cubic antiperovskite Ca3PbO, at p = 3 GPa | rSCAN | volume 21.7 Å^3/atom; vs expt.: Ca3PbO (Pm-3m) at ambient pressure: volume = 22.77 Å³/atom (diffraction)
Zr4C3N (space group Pm-3m) | DFT (PBEsol) | heat of formation -1.23 eV atom⁻¹
L12 Pt3Ga (space group Pm-3m) | DFT (PBEsol) | N(E) within ~0.2 eV of E_F 0.625 states/eV per atom | ⟨v_F⟩ 3.541 10⁵ m/s
argutite (GeO2) | revTPSS | volume 9.3 Å^3/atom; vs expt.: volume = 9.23 Å³/atom (diffraction)
MoAg (space group Cmmm), under uniaxial strain of +1% in the [001] direction | DFT (PBE) | volume 16.5 Å^3/atom
NiSb (space group Fm-3m) | DFT (PBEsol) | heat of formation -0.03 eV atom⁻¹; vs expt.: NiSb (hexagonal, P63/mmc): formation enthalpy = -66 kJ/mol (298 K)
Ti3Pt3Ge2Si (space group C222) | DFT (PBE) | heat of formation -0.88 eV atom⁻¹
MoVS4, 2D sheet | DFT (PBE) | work function φ 5.97 eV
Al8As7P (space group Pmm2) | GFN1-xTB (tight binding) | elastic Debye temperature θ_D 333.2 K
zinc-blende SiGe | SevenNet-0 (machine-learned potential) | B_0 77 GPa
CdZn3O4 (space group Amm2) | GW (G0W0@PBE) | computed E_g^dir 0.854 eV; vs expt.: CdZn3O4 (alloy, P63mc): band gap = 2.46 eV (film, near-band-edge luminescence)
Cd5S4Te (space group R-3m) | PET-MAD-S 1.6 (machine-learned potential) | B_0 74 GPa
HfNbTi2Si4 (space group Pmmm) | MACE-MPA-0 (machine-learned potential) | lowest ω_opt(Γ) (< 0 if imaginary) -97.65 cm^-1
LaScAl2O6 (space group Imm2), at p = 1.5 GPa | MACE-MPA-0 (machine-learned potential) | volume 10.5 Å^3/atom
PbO, 2D sheet | DFT (PBE) | lattice constant a 4.066 Å | average nearest-neighbor distance ⟨d_NN⟩ 2.357 Å | vertical distance between the top and bottom atoms 2.385 Å | shortest O–neighbor distance in the first coordination shell 2.357 Å | longest O bond length in the first coordination shell 2.357 Å
PbSnO2 (space group P4/nmm), (001)-plane biaxial strain: -0.8% | PBE+D3(BJ) | lattice constant a 3.900 Å | c-axis lattice parameter 9.919 Å | mass density 7.878 g/cm^3 | average nearest-neighbor distance ⟨d_NN⟩ 2.286 Å | shortest Pb–neighbor distance in the first coordination shell 2.310 Å | longest Pb bond length in the first coordination shell 2.310 Å
La4Zr3O12 (space group R-3), constrained to the La4Ti3O12 lattice | DFT (PBEsol) | average nearest-neighbor distance ⟨d_NN⟩ 2.070 Å | mean bond length between the Zr site and its 6 nearest neighbours 2.035 Å
Ga3P2N (space group Cc), -2.4% axial strain along [010] at fixed cross-section | HSE06@PBE | computed E_g^dir 1.897 eV
HfTiC2 (space group P4/mmm) | DFT (PBE) | volume 11.5 Å^3/atom
In2GaAlSb4 (space group P1) | DFT (PBE) | heat of formation -0.13 eV atom⁻¹
Ti2Fe4SnC (space group R-3m) | DFT (PBE) (remark: doubtful: it includes the strain energy of another functional's geometry) | heat of formation 0.31 eV atom⁻¹
C15 ZrV2 (space group Fd-3m), +0.5% biaxial strain in the (110) plane | SevenNet-l3i5 (machine-learned potential) | volume 16.6 Å^3/atom; vs expt.: unstrained ZrV2 (Fd-3m): volume = 17.23 Å³/atom (diffraction)
NaAu3Se2 (space group P-3m1) | DFT (PBE) | volume 28.0 Å^3/atom
Au3Ag4In5 (space group Cm), (010) biaxial strain, ε_∥ = -2.25%, ε_⊥ = 0 | DFT (PBEsol) (remark: doubtful) | E_strain 13.03 meV/atom
CoAl7 (space group Pmmm), (001)-plane biaxial strain: +0.5% | DFT (r2SCAN) | N(E) within ~0.2 eV of E_F 0.327 states/eV per atom
CuIn (space group P4/mmm), started as P4/mmm | DFT (PBE) | lattice constant a 3.121 Å | c-axis lattice parameter 3.659 Å | mass density 8.307 g/cm^3 | average nearest-neighbor distance ⟨d_NN⟩ 2.867 Å | minimum distance from Cu to any other atom 2.867 Å
AlB2-type YB2 (space group P6/mmm) | DFT (PBE) | volume 12.1 Å^3/atom; vs expt.: volume = 12.12 Å³/atom (diffraction)
Ir2TlSi2 (space group P-3m1) | DFT (PBE) | computed bandgap 0.00 eV
Cd4SSeTe2 (space group Pmm2) | r2SCAN+rVV10 | volume 25.5 Å^3/atom
MgCo3O4 (space group P3m1) | RPBE (remark: doubtful) | net spin moment 1.11 μB/atom
Ru3RhN (space group Pm-3m) | DFT (PBE) | B_0 281 GPa
δ-WN | r2SCAN+rVV10 | N(E) within ~0.2 eV of E_F 0.476 states/eV per atom | ⟨v_F⟩ 7.549 10⁵ m/s